Q: What does RPA, on RPBE's structures give for orthorhombic Ge3 Ho3 Ru2(001) surface (Cmcm)?
A: The H adsorption energy (RPA) is -0.74 eV.

Q: What does r²SCAN+rVV10 give for Ge2Sb2Se5 (P21/m)?
A: The atomic volume is 25.3 Å³/atom.

Q: What does r²SCAN, against HSE06's band edges give for arsenic at the zirconium position in polar orthorhombic zirconium oxide?
A: The donor level below the CBM is 3.02 eV, the acceptor energy level E$_{A}$ measured from the top of the valence band is 2.48 eV and the distance of the deepest charge transition level from the closer band edge is 2.48 eV.

Task: estimate the r²SCAN+rVV10 result for orthorhombic Ir1 Ni2 (Cmcm).
Answer: ΔE$_{f}$ 0.04 eV/atom

Q: What does DFT (r2SCAN) give for monoclinic CuF2 (P21/c)?
A: The maximum magnetic moment on an individual atom is 0.74 Bohr magnetons, the magnetization is 0.00 T and the energy of the lowest non-ferromagnetic order relative to the ferromagnetic state is -26.9 meV per magnetic atom.
As measured, it has an ordered moment of 0.75 μB (for Cu, at 1.9 K, by neutron diffraction, on a powder).

Q: What does DFT (r2SCAN) give for monoclinic C3 O2 Y8(310) surface (C2/m)?
A: The work function Φ is 2.70 eV.

Task: estimate the the study of a defect in HSE06 (with r²SCAN's lattice and size correction) result for germanium at the aluminum position in tetragonal Al2 As1 Bi1 (I$\bar{4}$2d).
Answer: depth of the defect donor level from the conduction band edge (HSE06 hybrid functional) 0.17 eV, HSE06 acceptor ionisation energy of the defect, measured from the top of the valence band 1.29 eV and deepest defect energy level above the VBM or below the CBM, whichever is closer (DFT-HSE06) 0.17 eV

Q: What does r²SCAN+rVV10 give for tetragonal Ca1 Si2 Zn2(102) surface (I4/mmm)?
A: The γ$_{surf}$ is 1.00 J m-2.